First-principles data

At the DFT-PBEsol level, B3 aluminum arsenide (+2.25% uniaxial strain along [111]) shows a V/N of 23.2 Å^3/atom. Measurements on unstrained AlAs (F-43m) find a volume of 22.67 Å³/atom (diffraction).
At the DFT-PBEsol level, Pd in Fm-3m (-3% biaxial strain in the (001) plane) shows a V/N of 14.3 Å^3/atom. Measurements on unstrained Pd (Fm-3m) find a volume of 14.71 Å³/atom (diffraction).
At the DFT-PBEsol level, hcp osmium (-0.8% biaxial strain in the (0001) plane) shows a D(E) averaged from about 0.2 eV below to about 0.2 eV above E$_F$ of 0.578 states/eV per atom, a mean magnitude of the group velocity on the Fermi surface of 8.163 10⁵ m/s, a ħω_p (directional average) of 8.755 eV, a Drude plasma frequency for light polarized in the basal plane of 8.291 eV, a Drude plasma energy ħω_p along the c axis of 9.614 eV and an orientation-averaged ρλ product of 5.393 10⁻¹⁶ Ω m².
At the DFT-r2SCAN level, cubic AlMoWTi in No. 216 shows a C44 of 106.5 GPa, a ħω_p (directional average) of 3.676 eV, an orientation-averaged ρλ product of 11.30 10⁻¹⁶ Ω m² and a Poisson's ratio (Voigt–Reuss–Hill average) of 0.389.